DFT results

Formula; Symmetry; System; Theory; Remark; Result; expt.
Al₂Cu₂Ag; P3m1; -; MS2; doubtful: it includes the strain energy of another functional's geometry; ΔEf -0.13 eV/atom; -
Ga₂GeSe; I4̄2d; -; GGA-PBEsol; -; bulk modulus 57 GPa; -
Sr2TiRuO6; I4/m; at 10 GPa; SevenNet-l3i5 (machine-learned potential); -; volume per atom 11.7 Å³/atom; -
wurtzite CdTe; P63mc; -; AFQMC; -; E_coh per atom 2.278 eV/atom; CdTe (ZnS type, F-43m): cohesive energy 99 kcal/mol (atomization enthalpy at 298 K, thermochemical cycle)
AlRbPH; P6₃mc; +1.5% biaxial strain in the (0001) plane; SCAN; -; volume per atom 22.1 Å³/atom; -
SrBaFr₂F₆; Fm3̄m; -; r²SCAN; doubtful: the cell and its end members may not have kept one structure; formation energy referenced to the Pm3̄m phases of FrSrF₃ and FrBaF₃ -1.827 meV/atom; -
TiLi₂TeO₆; Fm3̄m; -; GGA-PBEsol; doubtful; reciprocal of the direction-averaged inverse hole effective mass 1.361 m_0; -
YCuIn5; P4/mmm; -; SevenNet-l3i5 (machine-learned potential); -; ΔEf -0.23 eV/atom; -
AlZn₃; C2/m; -; optB88-vdW; -; "polycrystalline shear wave velocity 1.840 km/s; ΘD (elastic) 248.9 K"; -
LaNbO4; P2/c; on the lattice of LuNbO4; r²SCAN; without LO-TO splitting; highest Γ-point phonon frequency 860 cm⁻¹; LaNbO4 (C2/c): highest zone-centre phonon 803 cm⁻¹ (at room temperature, by Raman spectroscopy, on a polycrystal)
SnHg₃SeTe₃; P4/mmm; -; HSE; -; volume per atom 27.8 Å³/atom; -
IrAl3; P-3m1; -; r²SCAN; doubtful; average electron speed at the Fermi level 5.731 10⁵ m/s; -